LDA run on Pb2ZrSnO6 (No. 38) finished: calculated band gap = 2.26 eV
HSE06@PBE run on Mg2SSe (No. 156), at a pressure of 4 GPa finished: calculated band gap = 4.01 eV
HSE06@PBE run on PbSrSn2O6 (No. 225) finished: calculated band gap = 3.17 eV
PBEsol run on In3NPAs (Imm2), +4.5% shear strain between [010] and [001] finished: calculated band gap = 0.00 eV
rSCAN run on TaNb2N3 (No. 187) finished: calculated band gap = 0.00 eV
HSE06@PBE run on GaAl2Sb3 (No. 156), +2.4% [0001] uniaxial strain finished: calculated band gap = 0.90 eV
optB88-vdW run on niobium phosphide (No. 187), -2.25% (10-10) biaxial strain, out-of-plane dimension fixed finished: calculated band gap = 0.00 eV [experimental value: unstrained NbP (I41md): band gap 0 eV (a metal, no gap)]
HSE06@PBE run on LuGaAl2O6 (No. 146) finished: calculated band gap = 5.86 eV
HSE06@PBE run on Ga2SeS (Cm) finished: calculated band gap = 1.91 eV
HSE06@PBE run on Mg2Cd2SeTe3 (No. 8), +1.6% [001] uniaxial strain finished: calculated band gap = 1.91 eV
PBE0 run on Rb2CdF2Cl2 (P4/mmm) finished: calculated band gap = 5.53 eV
AM05 run on TaNbRu2 (No. 123), -3.6% (001) biaxial strain finished: calculated band gap = 0.00 eV
PW91 run on HfTiC2 (R-3m) finished: calculated band gap = 0.00 eV
PBE0@PBE run on W3MoS6Te2 (No. 6), +1.5% (001) biaxial strain, out-of-plane dimension fixed finished: calculated band gap = 1.76 eV
GW (G₀W₀@PBE) run on Cd2SSe (No. 156) finished: calculated band gap = 1.52 eV
HSE06 run on Ba2ScTaO6 (No. 25) finished: calculated band gap = 2.68 eV [experimental value: Ba2ScTaO6 (Fm-3m): band gap 4.66 eV (powder, diffuse reflectance)]
LDA run on CsRbGa2BrCl5 (No. 44) finished: calculated band gap = 0.78 eV
PBEsol run on TaOS (No. 65) finished: calculated band gap = 0.00 eV
HSE06 run on HgZnSe2 (No. 186), ordered P3m1 structure with 50% unlike-atom pairs finished: calculated band gap = 0.74 eV
HSE06@PBE run on Ca2BiNbO6 (No. 38) finished: calculated band gap = 4.34 eV
HSE06@PBE run on Ga7AlP3As5 (No. 6), -1% (001) biaxial strain finished: calculated band gap = 1.83 eV
HSE06 run on KHClF (Ima2) finished: calculated band gap = 6.69 eV
PBEsol run on Ag2PdH4 (I4/mmm) finished: calculated band gap = 0.00 eV
PBEsol run on ZrTi2VC4 (Pmmm), -1.2% biaxial strain in the (001) plane finished: calculated band gap = 0.00 eV
LDA run on NiAs-type chromium antimonide, at a pressure of 15 GPa finished: calculated band gap = 0.00 eV [experimental value: CrSb (P63/mmc) at ambient pressure: band gap 0 eV (metallic, no gap)]
GW (G₀W₀@PBE) run on NaMgSb (No. 129) finished: calculated band gap = 1.71 eV
PBE+D3(BJ) run on HfZrSe4 (No. 164), +2% (0001) biaxial strain finished: calculated band gap = 0.18 eV
LDA run on Hf3ZrO8 (No. 38) finished: calculated band gap = 4.36 eV
HSE06 run on strontium peroxide (No. 139) finished: calculated band gap = 4.67 eV
PBE+D3 run on SrCd2As2 (No. 164), +2.4% (0001) biaxial strain, out-of-plane dimension fixed (remark: doubtful: the gap is so narrow that the bands may be crossed or inverted) finished: calculated band gap = 0.14 eV
HSE06 run on tungsten disulfide (No. 194), +3% [1-100] uniaxial strain finished: calculated band gap = 1.37 eV [experimental value: unstrained WS2 (2H, P63/mmc): band gap 1.3 eV (bulk)]
RPBE run on TaNbMo2Co8 (P3m1) finished: calculated band gap = 0.00 eV